{"compound": "CsRb₃Cu₂Sn₂", "space_group": "Pm, No. 6", "system": "+1% isotropic strain within the (010) plane", "method": "DFT (PBEsol)", "density of states within about 0.2 eV of the Fermi energy [states/eV per atom]": 0.713, "strain-induced change in total energy [meV per atom]": 0.553, "mean in-plane normal stress in the tension-positive convention [GPa]": 0.264}
{"compound": "Hf₄GaGeC₂", "space_group": "P-6m2, No. 187", "method": "DFT (r2SCAN)", "density of states within about 0.2 eV of the Fermi energy [states/eV per atom]": 0.321}
{"compound": "Sr₂Cu₂CdO₂Se₂", "space_group": "I4/mmm, No. 139", "system": "keeping the Sr₂Cu₂ZnO₂Se₂ lattice", "method": "GAM", "density of states within about 0.2 eV of the Fermi energy [states/eV per atom]": 0.019}
{"compound": "CoNi₄Al₅", "space_group": "P3m1, No. 156", "system": "-3.6% biaxial (0001) strain at constant perpendicular cell length", "method": "hybrid DFT (HSE06)", "density of states within about 0.2 eV of the Fermi energy [states/eV per atom]": 0.311, "spin polarization around the Fermi energy [%]": -15.91, "max. atomic spin moment m_s [Bohr magnetons]": 1.755}
{"compound": "RuRhFe₂P₄", "space_group": "Pm, No. 6", "method": "DFT (PBEsol)", "density of states within about 0.2 eV of the Fermi energy [states/eV per atom]": 0.445, "spin polarization around the Fermi energy [%]": 7.35, "max. atomic spin moment m_s [Bohr magnetons]": 0.148}
{"compound": "Nb₂TaN₃", "space_group": "I4/mmm, No. 139", "method": "DFT (PBEsol)", "density of states within about 0.2 eV of the Fermi energy [states/eV per atom]": 0.446}
{"compound": "Hf2VSe4Te2", "space_group": "C2/m", "method": "r2SCAN-L", "density of states within about 0.2 eV of the Fermi energy [states/eV per atom]": 0.715}
{"compound": "Ti₃NbFe₂", "space_group": "P4/mmm, No. 123", "method": "DFT (LDA)", "density of states within about 0.2 eV of the Fermi energy [states/eV per atom]": 0.676}
{"compound": "SrPt₂SbGe", "space_group": "P4/nmm, No. 129", "method": "HSE12s+SOC", "density of states within about 0.2 eV of the Fermi energy [states/eV per atom]": 0.391}
{"compound": "TiRhAgAl", "space_group": "I-4m2", "method": "HSE12s", "density of states within about 0.2 eV of the Fermi energy [states/eV per atom]": 0.669, "average v_F [10⁵ m/s]": 3.217}
{"compound": "ZrMoSi₂C₄", "space_group": "P3m1, No. 156", "method": "mBEEF", "density of states within about 0.2 eV of the Fermi energy [states/eV per atom]": 0.230}
{"compound": "hcp Ni", "experiment": "Ni (Fm-3m): ordered moment 0.6 μB (for Ni, reduced to saturation at 0 K)", "method": "WC", "density of states within about 0.2 eV of the Fermi energy [states/eV per atom]": 1.988, "spin polarization around the Fermi energy [%]": -82.79, "max. atomic spin moment m_s [Bohr magnetons]": 0.632}
{"compound": "PbSiCSn", "space_group": "Pmm2, No. 25", "method": "DFT (PBEsol)", "density of states within about 0.2 eV of the Fermi energy [states/eV per atom]": 0.277}
{"compound": "RuAgCu₂", "space_group": "P2/m, No. 10", "method": "DFT (r2SCAN)", "density of states within about 0.2 eV of the Fermi energy [states/eV per atom]": 0.405, "average v_F [10⁵ m/s]": 5.306}
{"compound": "ZrMoCN", "space_group": "R3m", "method": "DFT (r2SCAN)", "density of states within about 0.2 eV of the Fermi energy [states/eV per atom]": 0.368, "average v_F [10⁵ m/s]": 5.018}
{"compound": "HfZrCo₂Ni₂Zn₂", "space_group": "P-4m2, No. 115", "method": "DFT (r2SCAN)", "density of states within about 0.2 eV of the Fermi energy [states/eV per atom]": 0.722}
{"compound": "Co3Zn2Sn", "space_group": "P-3m1", "method": "DFT (LDA)", "density of states within about 0.2 eV of the Fermi energy [states/eV per atom]": 0.495}
{"compound": "SrPdCu4", "space_group": "P-6m2", "method": "DFT (PBEsol)", "density of states within about 0.2 eV of the Fermi energy [states/eV per atom]": 0.288}
{"compound": "CrPd₂Ag", "space_group": "P4/mmm, No. 123", "system": "under 4 GPa pressure", "method": "hybrid DFT (HSE06)", "density of states within about 0.2 eV of the Fermi energy [states/eV per atom]": 0.433, "spin polarization around the Fermi energy [%]": 51.20, "max. atomic spin moment m_s [Bohr magnetons]": 3.776}
{"compound": "W₃SeS", "space_group": "Cmcm, No. 63", "system": "keeping the Nb₃SeS lattice", "method": "rev-vdW-DF2", "remark": "doubtful", "density of states within about 0.2 eV of the Fermi energy [states/eV per atom]": 0.993}
{"compound": "LuRu₂BP", "space_group": "Cmcm, No. 63", "method": "DFT (PBEsol)", "density of states within about 0.2 eV of the Fermi energy [states/eV per atom]": 0.443, "G_H [GPa]": 73.06, "Hill-averaged Young's modulus [GPa]": 195.8, "isotropic Poisson ratio (VRH)": 0.340, "aggregate compressional wave velocity V_P [km/s]": 5.576, "v_t (polycrystal) [km/s]": 2.745}
{"compound": "Pt8Ag", "space_group": "I4/mmm", "method": "DFT (r2SCAN)", "density of states within about 0.2 eV of the Fermi energy [states/eV per atom]": 1.284}
{"compound": "Ba₃ZnAlSn₂", "space_group": "Imm2, No. 44", "method": "BEEF-vdW", "density of states within about 0.2 eV of the Fermi energy [states/eV per atom]": 0.608}
{"compound": "Pd3Mn7", "space_group": "C2/m", "system": "on the lattice of Pd3Ni7", "method": "hybrid DFT (HSE06)", "density of states within about 0.2 eV of the Fermi energy [states/eV per atom]": 0.282, "spin polarization around the Fermi energy [%]": -27.95, "max. atomic spin moment m_s [Bohr magnetons]": 3.940}